Computed values

Compound & Symmetry & System & Method & Remark & Result & experiment \\
\hline
TaPt$_{7}$ & C2/m, no. 12 & - & WC & - & N(E) within ~0.2 eV of E$_{F}$ 0.756 states/eV per atom & - \\
Re & P6$_{3}$/mmc, no. 194 & - & PBEsol & - & V/N 15 Å³ per atom & - \\
Sc$_{2}$MnAgC & P4/mmm, no. 123 & - & PBEsol & not the ground state; doubtful & MCA energy (positive for easy-axis anisotropy) -0.090 meV atom⁻¹; K$_{MCA}$ (> 0 for an easy axis) -0.940 MJ/m³ & - \\
PdIn & Cmcm, no. 63 & - & r2SCAN & - & calculated density 9.035 g/cm^3; mean distance to the closest neighbouring atom 2.746 angstrom; cell parameter a 4.102 angstrom; unit-cell parameter b 7.050 angstrom; c lattice constant 5.624 angstrom; mean distance d$_{avg}$ of the 6 nearest atoms from the In site 2.746 angstrom & - \\
In$_{6}$AlAs$_{2}$Bi$_{5}$ & Cm, no. 8 & - & SevenNet-0 (machine-learned potential) & - & bulk modulus 34 GPa & - \\
IrGe & P6$_{3}$/mmc, no. 194 & - & LDA & - & V/N 16 Å³ per atom & IrGe (Pnma): volume 15.37 Å³/atom (diffraction) \\
V4Fe7RhSi4 & P-43m & - & MACE-MPA-0 (machine-learned potential) & - & E$_{f}$ -0.5 eV per atom & - \\
LaPt$_{4}$NiGa$_{2}$ & R$\bar{3}$m, no. 166 & - & r2SCAN & - & E$_{f}$ -0.8 eV per atom & - \\
Ba2PbWO6 & C2/m & - & PBEsol & - & Hill shear modulus 29.28 GPa; Young's modulus E in the Hill approximation 80.65 GPa; Voigt-Reuss-Hill Poisson ratio ν$_{VRH}$ 0.377; v$_{L}$ (polycrystal) 4.320 km/s; shear sound speed (polycrystalline) 1.917 km/s & - \\
Ca$_{3}$ScAu$_{4}$ & P4/mmm, no. 123 & - & r2SCAN & - & cell parameter a 3.526 angstrom; c lattice constant 14.42 angstrom; calculated density 8.827 g/cm^3; mean distance to the closest neighbouring atom 3.032 angstrom; d$_{min}$(Au–first shell) 2.910 angstrom; longest Au–X distance (X = first-shell neighbor) 3.201 angstrom & - \\
B1 YN & - & - & r2SCAN & - & V/N 15 Å³ per atom & volume 14.50 Å³/atom (diffraction) \\
HfZrSi$_{2}$As$_{2}$ & P4mm, no. 99 & - & PET-OMAD-S (machine-learned potential) & - & Hill shear modulus 75.30 GPa; Young's modulus E in the Hill approximation 187.9 GPa; elastic stiffness coefficient c$_{11}$ 216.8 GPa; elastic stiffness coefficient c$_{12}$ 79.61 GPa; elastic stiffness coefficient c$_{13}$ 72.22 GPa; elastic stiffness coefficient c$_{33}$ 234.6 GPa & - \\
EuHg & Pm-3m & - & PBEsol & - & bulk modulus 45 GPa & - \\
Ga$_{8}$C$_{4}$S$_{2}$TeSe & Imm2, no. 44 & - & PBEsol & - & N(E) within ~0.4 eV of E$_{F}$ 0.270 states/eV per atom & - \\
Tl$_{8}$Al & I4/mmm, no. 139 & - & HSE06 & - & E$_{f}$ 0.1 eV per atom & - \\
KRuO3 & R-3 & +3% biaxial strain in the (0001) plane & r2SCAN & - & calculated band gap 0.0 eV & - \\
Zr$_{6}$Co$_{4}$AgAu & I4/mmm, no. 139 & - & HSE06 & - & N(E) within ~0.4 eV of E$_{F}$ 0.827 states/eV per atom & - \\
C$_{18}$H$_{4}$Cl$_{4}$Sb$_{4}$S$_{4}$ & P$\bar{1}$, no. 2 & - & rVV10 & doubtful: the cells may differ in a second way, such as a distortion that only some of them made, so their differences needn't come from the stated change & m$_{h}$* (harmonic average over directions) 2.717 m_0 & - \\
LuB$_{12}$ & Fm$\bar{3}$m, no. 225 & in the NpB$_{12}$ lattice & HSE06 & - & N(E) within ~0.4 eV of E$_{F}$ 0.064 states/eV per atom & - \\
NbW$_{7}$ & P4/mmm, no. 123 & +1.2% [110] uniaxial strain & r²SCAN-L & - & N(E) within ~0.2 eV of E$_{F}$ 0.362 states/eV per atom & - \\
Co$_{3}$Si & P6$_{3}$/mmc, no. 194 & +3% [0001] uniaxial strain & r2SCAN & - & N(E) within ~0.2 eV of E$_{F}$ 0.931 states/eV per atom; strain energy 12.55 meV atom⁻¹; uniaxial stress (tension positive) 12.85 GPa & - \\
Au3TeSe3Br & R3m & - & LDA & - & calculated band gap 0.5 eV & - \\
RhInCu$_{2}$ & Pmm2, no. 25 & - & r2SCAN & - & E$_{f}$ 0.0 eV per atom & - \\
CsSbH & C2/m & - & SCAN & - & conduction-band effective mass 0.50 m_0 & - \\